Na6ZnSn2 [C2/m], -2.4% biaxial strain in the (010) plane; r2SCAN; V/N: 26.7 A^3/atom; vs experiment: unstrained Na6ZnSn2 (C2/m): volume = 28.26 Å³/atom (293 K, diffraction)
LaPt5 [P6/mmm]; rSCAN (remark: doubtful); N(E) within ~0.2 eV of EF: 0.697 states/eV per atom
InGa2As3 [Imm2]; r2SCAN; E_f: -0.42 eV per atom
Na7Mn5O12 [C2]; PBE+U; lattice parameter a: 5.561 angstrom; lattice parameter b: 9.502 angstrom; length of lattice vector c: 10.35 angstrom; β (conventional cell): 102.8 degrees
monoclinic NbTaScLaO8 [P2, #3]; PBEsol; CBM effective mass: 2.04 m0
tetragonal RuSrO3 [I4/mcm, #140], -1.6% equibiaxial strain in (001); PBE; V/N: 12.2 A^3/atom; vs experiment: unstrained RuSrO3 (Pnma): volume = 12.08 Å³/atom (diffraction)
TaW3Mo2N6 [P3m1], +0.8% biaxial strain in the (0001) plane; r2SCAN; V/N: 10.4 A^3/atom
monoclinic ZrGeO4 [C2/m, #12]; PBEsol; elastic Debye temperature θD: 350.1 K